{"compound": "trigonal Hf₂TiC₂N", "space_group": "P3m1", "method": "DFT-PBE", "bulk resistivity × MFP, c direction [10⁻¹⁶ Ω m²]": 21.32}
{"compound": "orthorhombic ScB₃N₄", "space_group": "Pmm2", "method": "rev-vdW-DF2", "mean atomic volume [Å^3/atom]": 10.6}
{"compound": "CsGaOSe", "space_group": "Pmm2", "method": "SCAN", "mean atomic volume [Å^3/atom]": 25.4}
{"compound": "tetragonal zirconium(IV) oxide", "space_group": "P4₂/nmc", "method": "DFT-r2SCAN", "mean atomic volume [Å^3/atom]": 11.3, "expt.": "volume = 11.16 Å³/atom (diffraction)"}
{"compound": "trigonal ordered Mg₀.₁₂₅Cd₀.₃₇₅Zn₀.₅O", "space_group": "P3m1", "system": "+2.25% isotropic strain within the (0001) plane", "method": "DFT-PBE", "lattice parameter along the a axis [Å]": 3.474, "c [Å]": 21.97, "density [g/cm^3]": 5.433, "mean nearest-neighbour distance [Å]": 2.040, "d_min(Zn–first shell) [Å]": 1.984, "distance from zinc to the furthest atom in its first coordination sphere [Å]": 2.081}
{"compound": "CaTiNP", "space_group": "R3m", "system": "on the lattice of CaHfNP", "method": "DFT-PBEsol", "N(E) within ~0.2 eV of E_F [states/eV per atom]": 0.220, "avg. Fermi velocity v_F [10⁵ m/s]": 4.469}
{"compound": "Al4Te2SeS", "space_group": "P3m1", "system": "-1.6% biaxial strain in the (0001) plane", "method": "PBE+D3(BJ)", "calculated direct band gap [eV]": 1.213}
{"compound": "orthorhombic TiNbGa₂", "space_group": "Pmmm", "system": "-0.75% isotropic strain within the (001) plane", "method": "DFT-PBEsol", "mean atomic volume [Å^3/atom]": 15.4}
{"compound": "GeSb₂SeTe₃", "system": "atomically thin sheet, uniaxial strain of +1% parallel to the shortest primitive vector", "method": "GLLB-SC", "CBM effective mass [m0]": 0.12}
{"compound": "trigonal cadmium difluoride", "space_group": "P3₁21", "method": "PBEsol+D3(BJ)", "E_form [eV/atom]": -2.06, "expt.": "CdF2 (Fm-3m): formation enthalpy = -2.42 eV/atom (298 K, thermochemical tables)"}
{"compound": "tetragonal Ba₂CuTeSe₆", "space_group": "I4/m", "method": "AM05", "remark": "doubtful: it includes the strain energy of another functional's geometry", "E_form [eV/atom]": -0.82}
{"compound": "rhombohedral ordered FeGe₀.₂₅Si₀.₇₅", "space_group": "R3", "method": "DFT-r2SCAN", "calculated E_gap [eV]": 0.00}